{"formula": "anatase HfO2", "sg": "#141", "xc": "DFT (PBEsol)", "remark": "doubtful", "directionally averaged hole effective mass (harmonic mean) [m_0]": 1.065}
{"formula": "γ''-FeN", "case": "(001) in-plane biaxial strain of +2.4%", "xc": "PET-MAD-S 1.6 (machine-learned potential)", "wavenumber of the lowest-lying optical phonon at the Brillouin zone centre (negative if imaginary) [cm⁻¹]": 643.2}
{"formula": "ordered Ga0.5Al0.5N", "sg": "#141", "xc": "DFT (PBEsol)", "volume per atom [Å^3/atom]": 8.9}
{"formula": "ordered MoSe0.5Te1.5", "sg": "#156", "xc": "PBE+D3(BJ)", "volume per atom [Å^3/atom]": 23.0}
{"formula": "Cu4Ni2Co", "sg": "#44", "case": "uniaxially strained by +0.75% along [010]", "xc": "DFT (PBE)", "volume per atom [Å^3/atom]": 11.5}
{"formula": "In2Cu2AgNi3", "sg": "#25", "xc": "DFT (PBE)", "formation energy [eV per atom]": 0.00}
{"formula": "ordered Hf0.5Ti0.5SiC2", "sg": "#156", "case": "(0001) in-plane biaxial strain of -1.5%", "xc": "GW (G0W0@PBE)", "computed Eg (direct) [eV]": 1.503}
{"formula": "ZrS2", "sg": "#14", "case": "(001) in-plane biaxial strain of +1.2%", "xc": "DFT (PBEsol)", "directionally averaged hole effective mass (harmonic mean) [m_0]": 0.444, "E_strained − E_unstrained [meV per atom]": 2.397, "average in-plane stress (tensile positive) [GPa]": 1.661}
{"formula": "ordered In0.5Ga0.5As", "sg": "#156", "xc": "DFT (PBEsol)", "volume per atom [Å^3/atom]": 25.5}
{"formula": "Tl2CsScF6", "sg": "I4/m", "case": "at 2 GPa", "xc": "r2SCAN meta-GGA", "volumetric change [%]": -4.788}
{"formula": "Sn6Cu5Au", "sg": "#164", "xc": "DFT (PBEsol)", "density of electronic states g(E) within roughly 0.4 eV on either side of the Fermi level [states/eV per atom]": 0.322}
{"formula": "Mg2HgSeTe2", "sg": "#156", "case": "(0001) in-plane biaxial strain of -1.2%", "xc": "DFT (PBEsol)", "volume per atom [Å^3/atom]": 30.9}
{"formula": "Ga2PSb", "sg": "P-4m2", "xc": "optB88-vdW", "volume per atom [Å^3/atom]": 25.7}
{"formula": "VCuOTe", "sg": "#129", "case": "(001) in-plane biaxial strain of +1%", "xc": "MS2", "net magnetic moment μ [μ_B/atom]": 0.51}
{"formula": "VReS2Te2", "sg": "P-6m2", "xc": "PBE+D3(BJ)", "density ρ [g/cm^3]": 8.219, "average distance from each atom to its closest neighbor [Å]": 2.535, "a [Å]": 3.259, "lattice parameter c [Å]": 12.23, "mean V-site bond distance (CN = 6) [Å]": 2.366}
{"formula": "CaNa2NI", "sg": "#123", "xc": "PET-OMat-S (machine-learned potential)", "volume per atom [Å^3/atom]": 23.4}
{"formula": "WC-type VN", "xc": "DFT (PBE)", "volume per atom [Å^3/atom]": 8.7, "experiment": "VN (Fm-3m): volume = 8.79 Å³/atom (diffraction)"}
{"formula": "ScBN2", "sg": "#156", "xc": "DFT (PBE)", "remark": "without LO-TO splitting", "highest phonon wavenumber at q = 0 (without LO–TO splitting) [cm⁻¹]": 1062}
{"formula": "ordered Cd0.25Hg0.25Zn0.5Te", "sg": "#82", "case": "+2.25% strain along [110], no Poisson relaxation", "xc": "DFT (PBEsol)", "average distance from each atom to its closest neighbor [Å]": 2.692, "minimum first-shell coordination distance d_min of Zn [Å]": 2.647, "first-shell Zn bond distance (max.) [Å]": 2.660}
{"formula": "VSiCSn", "sg": "Pmm2", "xc": "PET-OMat-S (machine-learned potential)", "remark": "not the ground state; without LO-TO splitting", "highest phonon wavenumber at q = 0 (without LO–TO splitting) [cm⁻¹]": 798}
{"formula": "NbRe5", "sg": "Cmmm", "xc": "DFT-LDA", "formation energy [eV per atom]": 0.14}
{"formula": "CsCl-type RhY", "case": "external pressure of 8 GPa", "xc": "revPBE", "computed electronic band gap [eV]": 0.00}
{"formula": "WC-type NbN", "case": "(0001) in-plane biaxial strain of +2.25%", "xc": "DFT-LDA", "density of electronic states g(E) within roughly 0.2 eV on either side of the Fermi level [states/eV per atom]": 0.142, "E_strained − E_unstrained [meV per atom]": 25.75, "average in-plane stress (tensile positive) [GPa]": 16.40}
{"formula": "ordered Na0.75Li0.25Cl0.75I0.25", "sg": "#160", "case": "(0001) in-plane biaxial strain of -1%", "xc": "SevenNet-l3i5+D3(BJ) (machine-learned potential)", "volume per atom [Å^3/atom]": 22.6}